First-principles data

Formula  Symmetry  Case  measured  Theory  Remark  Result
Ag₂AuSb  No. 156  -  -  SevenNet-0 (machine-learned potential)  doubtful: it relaxed to a cell whose proportions differ from the given one's by over 8%  atomic volume 20.8 Å³ per atom
face-centered tetragonal In  -  -1.2% uniaxial strain parallel to [100]  unstrained In (I4/mmm): volume = 26.14 Å³/atom (diffraction)  PBE+D3  -  atomic volume 26.5 Å³ per atom
gamma-TiAl  P4/mmm  at 6 GPa  TiAl (γ, P4/mmm) at ambient pressure: shear modulus = 70.1 GPa, Young's modulus = 175 GPa  DFT (PBEsol)  -  density of electronic states g(E) within roughly 0.2 eV on either side of the Fermi level 0.892 states/eV per atom; average vF 3.735 10⁵ m/s; shear modulus (VRH average) 76.49 GPa; VRH-averaged elastic modulus E 194.7 GPa; stiffness matrix element C11 236.4 GPa; stiffness matrix element C12 79.16 GPa
Ni₂SnTi  No. 225  -  volume = 14.11 Å³/atom (diffraction)  DFT (LDA)  -  atomic volume 13.3 Å³ per atom